Benchmark for hexagonal P4O10 (R3c)

Cohesive energy: expt.: 4.9512 eV per atom (hexagonal, 0 K) | calculated: AFQMC, on the r2SCAN structure 5.02 eV/atom; r2SCAN+rVV10 5.15 eV/atom; RPA, on the r2SCAN+rVV10 structure 4.76 eV/atom; diffusion Monte Carlo, on the r2SCAN+rVV10 structure 5.01 eV/atom; r²SCAN 5.05 eV/atom
Lattice constant a: expt.: 10.31 Å (metastable rhombohedral, hexagonal axes); 10.29 Å; 10.229 Å (diffraction) | calculated: revPBE+D3 10.05 Å; r2SCAN+D4 9.991 Å; vdW-DF-cx 10.25 Å; PBE0 11.31 Å; rVV10 10 Å; BEEF-vdW 10.38 Å; vdW-DF2 10.2 Å; r²SCAN 10.61 Å; AM05 11.7 Å; r2SCAN+D3 9.974 Å; LDA 9.932 Å; PBE+D3 10.17 Å; vdW-DF3-opt2 10.01 Å; optB86b-vdW 10.04 Å
Lattice constant c: expt.: 13.5 Å (diffraction); 13.3 Å (metastable rhombohedral, hexagonal axes) | calculated: LAK 13.36 Å; LDA 13.22 Å; r2SCAN+rVV10 13.4 Å; revPBE+D3 13.66 Å; SCAN 13.61 Å; r2SCAN+D4 13.42 Å; vdW-DF3-opt2 13.49 Å; optB86b-vdW 13.55 Å; r²SCAN 13.55 Å; PBE0 13.86 Å; BEEF-vdW 13.84 Å; PBE+D3 13.62 Å; AM05 14.31 Å; rev-vdW-DF2 13.56 Å
Formation energy: expt.: -713.2 kcal/mol, or -2.209 eV/atom (formation enthalpy, hexagonal (H form), 298 K); -2984 kJ/mol, or -2.2091 eV/atom (formation enthalpy, hexagonal, single crystal, 298.15 K, relative to white phosphorus); -360 kcal/mol for P2O5, or -2.23 eV/atom (formation enthalpy, M form, 291 K, from white P, combustion calorimetry); -3010 kJ/mol, or -2.228 eV/atom (formation enthalpy, hexagonal, 298 K) | calculated: GGA-PBEsol -2.012 eV/atom; r²SCAN -2.075 eV/atom; B3LYP -2.034 eV/atom; LDA -2.232 eV/atom; HSE06 -2.03 eV/atom; vdW-DF2 -1.886 eV/atom; GGA-PBE -1.926 eV/atom; optB86b-vdW -1.989 eV/atom; BEEF-vdW, with its ensemble's spread -1.895 eV/atom; PET-OMATPES (a learned potential that was trained on r2SCAN), at its own relaxed structure and not DFT's -2.065 eV/atom; SCAN -2.107 eV/atom; PBE0 -2.032 eV/atom; RPBE -1.806 eV/atom; r2SCAN+rVV10 -2.102 eV/atom
Density: expt.: 2.3 g/cm³ (H-form) | calculated: r2SCAN+D4 2.44 g/cm³; r2SCAN+rVV10 2.47 g/cm³
Volume: expt.: 14.48 Å³/atom (diffraction); 14.59 Å³/atom (diffraction) | calculated: optB86b-vdW 14.08 Å³/atom; HSE06 18.31 Å³/atom; HSEsol 17.41 Å³/atom; r²SCAN 15.92 Å³/atom; vdW-DF-cx 14.82 Å³/atom; r2SCAN+D3 13.76 Å³/atom; BEEF-vdW 15.38 Å³/atom; vdW-DF3-opt2 13.93 Å³/atom; r2SCAN0 16.96 Å³/atom; LDA 13.45 Å³/atom; GGA-PBE 19.42 Å³/atom; revTPSS 19.46 Å³/atom; GGA-PBEsol 18.11 Å³/atom; revPBE+D3 14.24 Å³/atom